With MACE-MPA-0 (machine-learned potential), we obtain for BeZnTe2 [I-42d] (remark: without LO-TO splitting) a highest-frequency Γ mode without LO–TO splitting of 478 cm⁻¹.
With PBEsol+DMFT, we obtain for Sr2LuRuO6 [P4/mmm] (remark: not the ground state) a largest screened d-shell local moment in the paramagnetic phase of 2.258 Bohr magnetons and a highest instantaneous on-site magnetic moment of the d electrons of 2.600 Bohr magnetons.
Calculations on Sr₂AlNbO₆ [P4/mmm, No. 123] with SevenNet-l3i5+D3(BJ) (machine-learned potential) yield a lowest zone-centre optic mode frequency (negative when imaginary) of 30.53 cm⁻¹.
With r²SCAN+rVV10, we obtain for Sb4S3 [R-3m] an electronic DOS in a window of about ±0.4 eV centered on the Fermi energy of 0.096 states/eV per atom.
With hybrid DFT (HSE06), we obtain for Pb₇SnSe₈ [Fm3̄m, No. 225] (ε_biax = +1% in the (001) plane, all other strains zero) a theoretical smallest direct gap of 0.434 eV, a strain energy of 2.357 meV atom⁻¹ and an average in-plane stress (tensile positive) of 1.299 GPa.
With HSE06@PBE, we obtain for InAlS₃ [R3c, No. 161] (ε_biax = +2% in the (0001) plane, all other strains zero) a theoretical smallest direct gap of 2.425 eV.
With DFT (LDA), we obtain for H₄CrO₂Cl₂ [C2/m, No. 12] (moments aligned ↑↑↓) a theoretical E_gap of 0.31 eV.
Calculations on Mo₄GeC₂P [P6̄m2, No. 187] with rVV10 yield a theoretical E_gap of 0.00 eV.
Calculations on KLaO₂ [P6₃/mmc, No. 194] with hybrid DFT (HSE06) yield a theoretical E_gap of 5.27 eV.
With r²SCAN+D3(BJ), we obtain for TiTe₃ [P2₁/m, No. 11] (uniaxially strained by +3% along [100]) a longest Te bond length in the first coordination shell of 3.471 Å and an average transverse strain of -0.338 %.
With EAM (force field), we obtain for CuAl [R3̄m, No. 166] a total energy with respect to the Cmcm structure of 6.70 meV atom⁻¹.
With DFT (PBEsol), we obtain for Zr2RuCo [R-3m] (remark: not the ground state) a magnetic moment of 0.00 μ_B/atom.
Calculations on Au₃NbTe₄ [Ima2, No. 46] with revTPSS (remark: doubtful: it includes the strain energy of another functional's geometry) yield an energy relative to the P4̄3m ordering of 151.2 meV atom⁻¹.
Calculations on SrCa₅Te₆ [C2/m, No. 12] with hybrid DFT (HSE06) (remark: doubtful: it includes the strain energy of another functional's geometry) yield a ΔH_f of -1.85 eV/atom.
With DFT (LDA), we obtain for Co₂AlCu [P4mm, No. 99] an electronic DOS in a window of about ±0.2 eV centered on the Fermi energy of 0.532 states/eV per atom, an average Fermi velocity of 3.410 10⁵ m/s, a spin polarisation in the vicinity of the Fermi level of -23.45 %, a largest atomic spin magnetic moment of 1.508 Bohr magnetons, a magneto-crystalline anisotropy energy per atom (positive values indicate an easy axis) of 0.048 meV atom⁻¹ and a MAE density (easy axis if positive) of 0.698 MJ/m³.
With BLYP, we obtain for zinc blende CoN ((110) plane strained biaxially by -2%) an electronic DOS in a window of about ±0.2 eV centered on the Fermi energy of 0.764 states/eV per atom, an average Fermi velocity of 4.697 10⁵ m/s, a strain energy of 6.288 meV atom⁻¹ and an average in-plane stress (tensile positive) of -5.113 GPa.
With rSCAN, we obtain for K2ZrTaC6 [Fm-3m] (remark: doubtful: it includes the strain energy of another functional's geometry) a ΔH_f of 1.51 eV/atom.
Calculations on MgCd₃S₂Se₂ [R3m, No. 160] with SevenNet-l3i5 (machine-learned potential) yield a ΔH_f of -0.80 eV/atom.
Calculations on CaHfO₃ [R3̄, No. 148] with DFT (r2SCAN) yield a shear modulus (VRH average) of 66.48 GPa, a Hill Young's modulus E_H of 172.9 GPa, a stiffness matrix element C11 of 279.1 GPa, a stiffness matrix element C12 of 136.0 GPa and a stiffness matrix element C13 of 82.20 GPa.
With HLE17, we obtain for TiVSn₂S₈ [P3̄m1, No. 164] ((0001) plane strained biaxially by -2.4%) a magnetic moment of 0.08 μ_B/atom.
Calculations on GeHF3 [P63] (at 8 GPa) with rVV10 yield a theoretical E_gap of 6.10 eV.
With r²SCAN+D3(BJ), we obtain for C2H2N6O4 [P21/c] a V/N of 10.8 Å³ per atom. In the lab, it shows a volume of 11.47 Å³/atom (293 K, diffraction).
Calculations on ZnAsP [P3m1, No. 156] with MACE-MPA-0 (machine-learned potential) yield a stiffness matrix element C44 of 3.54 GPa, a Poisson's ratio (Hill) of 0.412, a longitudinal acoustic velocity (polycrystalline average) of 3.551 km/s, a polycrystalline transverse sound velocity of 1.371 km/s and a θ_D^el of 176.7 K.
Calculations on Cu₂Zn₂F₇ [C2/m, No. 12] with DFT (PBEsol) yield a ρ of 4.313 g/cc, a mean nearest-neighbour distance of 1.950 Å, a cell parameter a of 6.422 Å, a unit-cell edge length b of 8.799 Å, a c lattice constant of 5.333 Å and a ∠(a, c) of the conventional cell of 93.12 degrees.